Computed values

Li8GeO6 in P6_3cm, +3% strain applied along the [1-100] axis | DFT (LDA) | cell volume per atom 8.9 Å³/atom; vs lab value: unstrained Li8GeO6 (P63cm): volume = 9.37 Å³/atom (diffraction)
ScIn2AlO6 in Cm, +2% biaxial strain in the (010) plane | SevenNet-0+D3(BJ) (machine-learned potential) | cell volume per atom 12.3 Å³/atom
In2Ga3AlAs6 in P1 | PET-OMAD-S (machine-learned potential) | cell volume per atom 24.5 Å³/atom
ZrWSi2 in Pmmm | DFT-PBEsol | cell volume per atom 15.8 Å³/atom
Sr2ZrTiO6 in I4/m | WC | cell volume per atom 12.8 Å³/atom
Ti3Mn3InSb in Amm2, +2.4% biaxial strain in the (001) plane | PET-OMat-S (machine-learned potential) | cell volume per atom 17.1 Å³/atom
Ag2S in Fm-3m | PBE+D3(BJ) | cell volume per atom 19.2 Å³/atom; vs lab value: Ag2S (P21/c): volume = 18.90 Å³/atom (diffraction)
TiC in P63/mmc | PET-OMAD-S (machine-learned potential) | cell volume per atom 12.0 Å³/atom; vs lab value: TiC (Fm-3m): volume = 10.13 Å³/atom (diffraction)
TaWMoS6 in P3m1, -1.5% equibiaxial strain in (0001) | r²SCAN+D3(BJ) | cell volume per atom 17.9 Å³/atom
Zr5CuSn3 in P63/mcm, -1.5% uniaxial strain along [0001] | PET-OMat-S (machine-learned potential) | cell volume per atom 21.1 Å³/atom
Zr3WRu2Si3 in Amm2, -1.5% equibiaxial strain in (001) | PET-OMAD-S (machine-learned potential) | cell volume per atom 15.5 Å³/atom
SnSi5C4Ge2 in P3m1 | PET-MAD-S 1.6 (machine-learned potential) | cell volume per atom 14.3 Å³/atom
Cd2P2O7 in C2/m, at 3 GPa | DFT-PBE | cell volume per atom 12.7 Å³/atom; vs lab value: Cd2P2O7 (P-1) at ambient pressure: volume = 12.12 Å³/atom (292 K, diffraction)
TiTaCu6 in Pmm2 | EAM (force field) (remark: doubtful: it relaxed to a cell whose proportions differ from the given one's by over 8%) | cell volume per atom 12.9 Å³/atom
Mo in Im-3m | DFT-PBEsol | cell volume per atom 15.4 Å³/atom; vs lab value: volume = 15.58 Å³/atom (diffraction)
AuSb2 in Fm-3m | MACE-MPA-0 (machine-learned potential) | cell volume per atom 26.7 Å³/atom; vs lab value: volume = 24.57 Å³/atom (diffraction)